Task: estimate the WC result for LiBeAs [P4/nmm] (-1% uniaxial strain along [100]).
Answer: orientationally averaged effective hole mass (harmonic average) 0.279 m_0, strain energy 0.785 meV per atom and longitudinal stress in uniaxial tension (+) or compression (−) -1.784 GPa

Q: What does PBE+D3(BJ) give for WMoS4 [R3m, no. 160] (+2.25% equibiaxial strain in (0001))?
A: The orientationally averaged effective hole mass (harmonic average) is 0.573 m_0, the strain energy is 14.88 meV per atom and the average in-plane stress (tensile positive) is 6.099 GPa.

Task: estimate the DFT (PBEsol) result for In3GaAl2N6 [Cm] (-2.4% biaxial strain in the (001) plane).
Answer: orientationally averaged effective hole mass (harmonic average) 0.374 m_0, strain energy 13.38 meV per atom and average in-plane stress (tensile positive) -6.959 GPa

Task: estimate the DFT (PBE) result for TiSiO4 [P21, no. 4] (in the GeSiO4 lattice).
Answer: orientationally averaged effective hole mass (harmonic average) 2.442 m_0

Task: estimate the r²SCAN+rVV10 result for GeSn2ZnO4 [Imm2, no. 44] (3 GPa).
Answer: orientationally averaged effective hole mass (harmonic average) 0.699 m_0

Task: estimate the DFT (PBE) result for Sr3Hf2SnO9 [P4/mmm, no. 123] ([110], [001] shear strain component = +1.8%).
Answer: orientationally averaged effective hole mass (harmonic average) 1.349 m_0, strain energy 1.148 meV per atom and τ 1.464 GPa

Q: What does r²SCAN+rVV10 give for MgGe2ZrO5 [P3m1] (+1.5% biaxial strain in the (0001) plane)?
A: The orientationally averaged effective hole mass (harmonic average) is 4.001 m_0, the strain energy is 5.598 meV per atom and the average in-plane stress (tensile positive) is 3.896 GPa.

Q: What does DFT (PBE) give for Sc2AlN3 [P-3m1, no. 164]?
A: The orientationally averaged effective hole mass (harmonic average) is 0.442 m_0, the Voigt–Reuss–Hill shear modulus is 144.8 GPa, the VRH Young's modulus is 353.7 GPa, the stiffness matrix element C11 is 426.7 GPa and the stiffness matrix element C12 is 120.1 GPa.

Task: estimate the PBE+D3 result for wurtzite InP.
Answer: orientationally averaged effective hole mass (harmonic average) 0.147 m_0
As measured, InP (P63mc) has a hole mass of 0.81 m_e (nanostructure, along c, magneto-photoluminescence up to 29 T).

Q: What does AM05 give for GaVO4 [Cmmm, no. 65]?
A: The orientationally averaged effective hole mass (harmonic average) is 1.868 m_0.

Task: estimate the PBE+D3(BJ) result for Ga4TeSe3 [P3m1, no. 156] (4 GPa).
Answer: orientationally averaged effective hole mass (harmonic average) 0.158 m_0

Task: estimate the revTPSS result for InAlN2 [P-4m2, no. 115].
Answer: orientationally averaged effective hole mass (harmonic average) 0.319 m_0